TiHg (P4/mmm): theory against experiment

Lattice constant c. Calculations give 4.133 Å with r²SCAN. Measurements give 4.041 Å (diffraction).

Volume. Calculations give 18.6 Å³/atom with r²SCAN, 18.93 Å³/atom with PET-OMat-S (machine-learned potential), 18.91 Å³/atom with GGA-PBE, 18.18 Å³/atom with revTPSS, 18.8 Å³/atom with MACE-MPA-0 (machine-learned potential), 17.89 Å³/atom with GGA-PBEsol, 18.26 Å³/atom with OFR2 and 18.49 Å³/atom with HSE. Measurements give 18.29 Å³/atom (diffraction).

Lattice constant a. Calculations give 2.996 Å with r²SCAN. In the lab it is 3.009 Å (AuCu (L1_0) type) and 3.01 Å (L1_0).